Simulation summary

1. argutite (GeO₂), ε_biax = -2.25% in the (110) plane: DFT-HSE06 computed band gap 4.4 eV; vs experiment: unstrained GeO2 (rutile, P42/mnm): band gap = 4.68 eV (10 K, optical absorption)
2. Ir2CuZn in C2/m: DFT-HSE06 computed band gap 0.0 eV